crystal, space group, case, method, remark, result, lab value
Pb4SOSeTe, P2/m, -, PBE, doubtful: the cell and its end members may not have kept one structure, formation energy referenced to the P2/m phases of Pb₄S₂SeTe and Pb₄O₂SeTe 42.71 meV per atom, -
Ag₂NiSn, #129, -, PET-OMat-S (machine-learned potential), -, bulk modulus 90 GPa, -
In4SbAs3, P-43m, -, PET-OMat-S+D3(BJ) (machine-learned potential), -, highest phonon frequency at q = 0 for the cell used in the calculation 202.3 1/cm; formation energy referenced to the F-43m phases of InSb and InAs 13.66 meV per atom, -
PbSnO₂Cl₂, #7, "ultrathin sheet, 2-layer", optB88-vdW, -, E_vac − E_CBM 5.13 eV, -
cassiterite (tin dioxide), -, "(100) facet, 9.7 Å thick", PBE, -, surface energy per unit area 1.06 J/m², -
M'-type yttrium tantalate, -, "(010) facet, 11.1 Å thick", LDA, -, theoretical E_gap 3.97 eV, "bulk YTaO4 (P2/c): band gap = 5.1 eV (powder, absorption edge and luminescence excitation)"
HfSnSe₄, #164, "selenium-site chlorine (next to 3 Hf), 1-in-16 replacement", PBE, -, theoretical widest band gap in the vicinity of the Fermi level 0.382 eV; theoretical electronic gap between occupied and empty levels 0.000 eV, -
diphosphorus trisulfide, #2, -, PET-MAD-S 1.6+D3(BJ) (machine-learned potential), -, lowest zone-centre optic mode frequency (negative when imaginary) 16.82 1/cm, -
TiMo, Cmmm, "(100) surface, 4.8 Å film", PBE, -, mean nearest-neighbour (NN) spacing 2.583 Å; film thickness (nucleus to nucleus) 3.015 Å; shortest nearest-neighbor distance 2.541 Å, -
antifluorite lithium selenide, -, "(110) facet, 17.0 Å thick", MS2, doubtful: it includes the strain energy of another functional's geometry, surface energy per unit area 0.49 J/m², -
ilmenite sodium niobate, -, "(10-11) facet, 13.4 Å thick", HSE06+D3(BJ), -, E_vac − E_CBM 2.27 eV, -
B2 RuAl, Pm-3m, -, PBEsol, doubtful: it includes the strain energy of another functional's geometry, E_form -0.61 eV atom⁻¹, formation enthalpy = -120 kJ/mol
RhPtNiAl3, Amm2, -, PBEsol, -, mean density of states in a window of roughly ±0.2 eV centred on E_F 0.441 states/eV per atom, -
CsTlClI, #99, "(110) facet, 14.1 Å thick", PBE, -, mean nearest-neighbour (NN) spacing 3.196 Å; film thickness (nucleus to nucleus) 10.56 Å; shortest nearest-neighbor distance 2.903 Å, -
anatase titanium dioxide, -, "(110) facet, 6.7 Å thick", HSE06, -, theoretical smallest direct gap 3.623 eV, "bulk TiO2 (anatase, I41/amd): smallest direct gap = 3.98 eV (experiment quoted from earlier work)"
cadmium gallate, #160, -, PBEsol, -, E_form -1.66 eV atom⁻¹, "CdGa2O4 (Fd-3m): formation enthalpy = -1356 kJ/mol (298 K, Kubaschewski's thermochemical tables)"
2H-SiC, P63mc, "(10-10) surface, 8.0 Å film, hydrogen-capped", PBE+D3, -, E_vac − E_VBM 5.02 eV, -
PbCdSSe, #160, "neutral sulfur self-interstitial, 28-atom supercell", HSE06@PBE, -, theoretical widest band gap in the vicinity of the Fermi level 1.240 eV; theoretical electronic gap between occupied and empty levels 1.240 eV, -
ordered InSe₀.₅S₀.₅, #31, "(100) facet, 8.2 Å thick", PBEsol, doubtful: it includes the strain energy of another functional's geometry, surface energy per unit area 0.49 J/m², -
ordered Sn₀.₂Si₀.₈C, #156, "carbon-site boron (site 1 of 5), 20% B doping", HSE06, doubtful, total spin moment m_s of the cell 0.128 μB; largest local spin magnetic moment μ_spin 0.053 μB, -
ScInZr2N4, R3m, "neutral Zr vacancy (site 2 of 2), 32-atom cell, from the pure elements", LDA, doubtful: it includes the strain energy of another functional's geometry, formation energy E_f 4.42 eV, -
HfReSi, #157, "neutral hafnium vacancy, 27-atom supercell", rSCAN, -, mean density of states in a window of roughly ±0.4 eV centred on E_F 0.474 states/eV per atom, -
CuSnO₂, #99, -, PBE+U, -, mean density of states in a window of roughly ±0.2 eV centred on E_F 0.460 states/eV per atom; average band velocity magnitude at E_F 3.239 10⁵ m/s, -
4H-silver, -, "(0001) facet, 7.0 Å thick", PBEsol, -, mean nearest-neighbour (NN) spacing 2.848 Å; film thickness (nucleus to nucleus) 4.632 Å; shortest nearest-neighbor distance 2.848 Å, -
tungsten trisulfide, #221, "tungsten-site molybdenum, 1-in-8 replacement", SCAN, -, ΔE_sub -0.13 eV, -
ordered Si₁.₅Ge₀.₅C, #9, "(010) facet, 10.1 Å thick", PBE, doubtful: it includes the strain energy of another functional's geometry, surface energy per unit area 1.28 J/m², -
ordered SnS₀.₅Se₁.₅, #156, "neutral selenium-on-tin antisite defect (next to 6 Se), 24-atom supercell", PBE0@PBE, -, theoretical widest band gap in the vicinity of the Fermi level 1.856 eV; theoretical electronic gap between occupied and empty levels 1.856 eV, -
Cd₄ZnS₃Se₂, #160, -, WC, -, bulk modulus 66 GPa, -
PdNi₂, #139, "(101) facet, 12.9 Å thick", PBE, -, mean nearest-neighbour (NN) spacing 2.472 Å; film thickness (nucleus to nucleus) 11.50 Å; shortest nearest-neighbor distance 2.383 Å, -
YScN₂, #123, "(110) facet, 4.7 Å thick", HSE03, -, E_vac − E_CBM 2.06 eV, -
Ti₅VO₁₀, #38, "oxygen-site nitrogen (site 1 of 6), 10% N doping", vdW-DF-C09, -, mean density of states in a window of roughly ±0.4 eV centred on E_F 0.441 states/eV per atom; spin polarization around the Fermi energy 23.41 %; total spin moment m_s of the cell 2.365 μB; largest local spin magnetic moment μ_spin 1.923 μB, -
InGaSSe, #160, "ultrathin sheet, 3-layer", PBE+D3(BJ), -, theoretical smallest direct gap 0.869 eV, -